Calculated properties

orthorhombic PdNb6Ta5 in Immm, neutral vacant niobium site (Va(Nb)) (next to 1 Pd and 7 Ta), 24-atom simulation cell / r²SCAN / mean outward shift of the defect site's first shell of neighbours -0.081 Å / largest shift of a host atom 0.166 Å
tetragonal FeVMn4Ge2N2 in I422 / BEEF-vdW (remark: doubtful) / volume 11.3 Å³ per atom
Mg5Rh6Te in Cmmm, (010) surface, 13.1 Å film / r²SCAN / mean distance to the nearest neighbour 2.636 Å / distance between the film's outermost nuclei 11.49 Å / shortest distance between two atoms 2.564 Å
orthorhombic BaSi (barium monosilicide) in Pnma / HSE / density of states within about 0.2 eV of the Fermi level 0.135 states/eV per atom
CuAg2Co2, film with its surfaces parallel to the (001) planes, roughly 11 angstroms thick, using the ordered phase's crystallographic axes, outermost silver atoms replaced by nickel / HSE / calculated band gap 0.00 eV
cubic GaAl7Pd8 in Fd-3m, well-separated dopants / vdW-DF2 / density of states within about 0.4 eV of the Fermi level 0.336 states/eV per atom
NiAs-type VS in P63/mmc / TPSS / calculated band gap 0.00 eV
monoclinic Cd5SeTe4 in Cm, sulfur-on-tellurium substitution (S(Te)) (site 2 of 2), 1 out of 12 / HSE / calculated widest gap near the Fermi level 1.389 eV / calculated gap between filled and empty levels 1.389 eV; vs measured: undoped Cd5SeTe4 (alloy, F-43m): band gap 1.43 eV (photoluminescence)